Zn₄Mg₂Se₅S (P1, No. 1) / GGA-PBEsol / reciprocal of the direction-averaged inverse hole effective mass: 0.321 m_e
BaHgBi (P63/mmc) / PBEsol+D3 (remark: doubtful: it includes the strain energy of another functional's geometry) / E_f: -0.63 eV/atom
PdK₂F₃Cl (Amm2, No. 38) / DD-r2SCANH / computed band gap: 6.03 eV
TaHf7 (I4/mmm) / rev-vdW-DF2 (remark: doubtful: the cells may differ in a second way, such as a distortion that only some of them made, so their differences needn't come from the stated change) / electronic DOS in a window of about ±0.2 eV centered on the Fermi energy: 1.537 states/eV per atom
CoPt4 (I4/mmm), +0.8% biaxial strain in the (001) plane / GGA-PBEsol / electronic DOS in a window of about ±0.2 eV centered on the Fermi energy: 1.412 states/eV per atom / near-E_F spin polarization: -9.46 % / max. atomic spin moment m_s: 1.920 Bohr magnetons / m_L (most magnetic element): 0.062 Bohr magnetons / half-trace of the in-plane stress tensor (compression negative): 2.674 GPa
C18H10Te4 (P-1) / r2SCAN+D3(BJ) / V/N: 13.0 Å³/atom
Fe5MnSi2 (P-4m2) / GGA-PBEsol / net spin moment: 0.88 μB per atom
CuMo₂Nb₃ (Cmmm, No. 65) / GGA-PBEsol / computed band gap: 0.00 eV
Co₃IrY₂ (R-3m, No. 166) / PBEsol+DMFT / long-time d-shell moment in the paramagnet (maximum over sites): 0.514 Bohr magnetons / instantaneous d-shell moment (maximum over sites): 1.542 Bohr magnetons / m*/m_band: 1.823
Co₃FeTi₁₂ (C2/m, No. 12), (001) in-plane biaxial strain of -3% / mBEEF / electronic DOS in a window of about ±0.4 eV centered on the Fermi energy: 1.117 states/eV per atom
In4SiGeS10 (P1) / GGA-PBEsol / reciprocal of the direction-averaged inverse hole effective mass: 0.690 m_e
InTi₄N₂S (P-6m2, No. 187), (11-20) in-plane biaxial strain of -2.4% / r2SCAN meta-GGA / electronic DOS in a window of about ±0.2 eV centered on the Fermi energy: 0.504 states/eV per atom / strain-induced change in total energy: 16.98 meV per atom / half-trace of the in-plane stress tensor (compression negative): -8.827 GPa
V11Co (Immm), +2.4% uniaxial strain along [001], other dimensions held / HSE06 hybrid DFT / electronic DOS in a window of about ±0.4 eV centered on the Fermi energy: 0.925 states/eV per atom / strain-induced change in total energy: 6.543 meV per atom / axial stress under uniaxial loading (tensile positive): 6.731 GPa
Sr3V2O8 (C2), +0.8% biaxial strain in the (001) plane / HSE06 hybrid DFT / computed lowest direct band-gap energy E_dir: 5.426 eV; vs lab value: unstrained Sr3V2O8 (R-3m): optical gap = 3.75 eV (powder, diffuse reflectance edge)
HgCaGe (P6₃/mmc, No. 194) / GGA-PBEsol / lowest optical phonon frequency at Γ (imaginary shown as negative): -93.68 1/cm
Ir₂U (Fd-3m, No. 227) / GGA-PBEsol / V/N: 17.1 Å³/atom; vs lab value: volume = 17.64 Å³/atom (diffraction)
SnZrHfSe₆ (P312, No. 149) / r2SCAN+rVV10 / incompressibility: 32 GPa
Ru₆TiSi₅ (Cmmm, No. 65), uniaxial [010] strain of +0.5% / MACE-MPA-0 (machine-learned potential) / V/N: 12.9 Å³/atom
Ti3MoCo2Cu2 (P4mm) / EAM (force field) / isotropic shear modulus μ (Hill approximation): 42.07 GPa / Hill-averaged Young's modulus: 113.5 GPa / second-order elastic constant C11: 220.5 GPa / second-order elastic constant C12: 43.63 GPa / second-order elastic constant C13: 114.0 GPa / second-order elastic constant C33: 147.8 GPa
Sn₂NbS₅Se (P3m1, No. 156) / DFT-LDA / electronic DOS in a window of about ±0.2 eV centered on the Fermi energy: 0.281 states/eV per atom
Fe6IrGa (R-3m) / GGA-PBEsol (remark: without LO-TO splitting) / ω_max(Γ): 272 1/cm
NbPtS4 (P2/m) / rev-vdW-DF2 / V/N: 19.5 Å³/atom
MnCoSn2 (P6/mmm), spins up-up-down / GGA-PBEsol / average nearest-neighbour interatomic distance: 2.599 angstrom
V₂ZrMoSe₈ (P2/m, No. 10), external pressure of 1 GPa / rev-vdW-DF2 / V/N: 20.4 Å³/atom
Nb₂BaLi₂O₇ (I4/mmm, No. 139) / GW (G₀W₀@HSE06) / computed band gap: 3.35 eV
Pt2S3 (R-3m), at 3 GPa / r2SCAN+D3(BJ) / electronic DOS in a window of about ±0.2 eV centered on the Fermi energy: 0.219 states/eV per atom
Mo₃W₂Al₄ (P-3m1, No. 164) / EAM (force field) (remark: without LO-TO splitting) / ω_max(Γ): 293 1/cm
C₈H₆Br₂N₂ (Pca2₁, No. 29) / r2SCAN+D3(BJ) / computed lowest direct band-gap energy E_dir: 3.196 eV
Pd₂AsTe (P-6m2, No. 187) / r2SCAN meta-GGA / V/N: 19.7 Å³/atom
TiNi4S4 (I-42m) / SevenNet-l3i5 (machine-learned potential) / isotropic shear modulus μ (Hill approximation): 21.08 GPa / Hill-averaged Young's modulus: 58.58 GPa / second-order elastic constant C11: 105.0 GPa / second-order elastic constant C12: 69.36 GPa / second-order elastic constant C13: 81.23 GPa / second-order elastic constant C33: 132.0 GPa
CdPdLa₂Sb₂O₂ (P-4m2, No. 115) / r2SCAN meta-GGA / electronic DOS in a window of about ±0.2 eV centered on the Fermi energy: 0.290 states/eV per atom
MgMnSi (P4/nmm) / GGA-PBEsol / V/N: 15.1 Å³/atom